DFT results

DFT-PBE gives LaI3 (space group P63/m) a density of 5.211 g/cm³, a mean distance to the nearest neighbour of 3.293 Å, a lattice constant a of 9.114 Å, a lattice constant c of 4.603 Å and a mean distance from the I site to its 11 nearest neighbours of 3.831 Å. In the lab, LaI3 (orthorhombic, Cmcm) shows a density of 5.6 g/cm³ (298 K). MACE-MPA-0 (machine-learned potential) predicts that GaAlAs2 (space group P-3m1) has a lowest optical phonon at the zone centre (negative if imaginary) of 95.01 cm⁻¹. MS2 gives hexagonal BaVSe3 (spins ferromagnetic) (remark: doubtful: it includes the strain energy of another functional's geometry) a formation energy of -1.33 eV/atom. DFT-PBEsol predicts that CrO (space group P42/mmc) (-1.6% biaxial strain in the (001) plane) (remark: doubtful) has a hole mass (harmonic mean over directions) of 6.411 m_e. HSE03 predicts that ScAlN2 (space group P4/mmm) (-1.6% biaxial strain in the (110) plane) has a calculated smallest direct gap of 1.531 eV. revPBE predicts that WC-type MoP has a volume of 14.7 Å³/atom. In the lab, MoP (P-6m2) shows a volume of 14.35 Å³/atom (diffraction). revPBE predicts that B3 ZnO has a calculated band gap of 0.78 eV. As measured, it has a band gap of 3.27 eV (zinc blende). DFT-PBE gives MgNb3 (space group Fm-3m) a density of states within about 0.2 eV of the Fermi level of 1.114 states/eV per atom.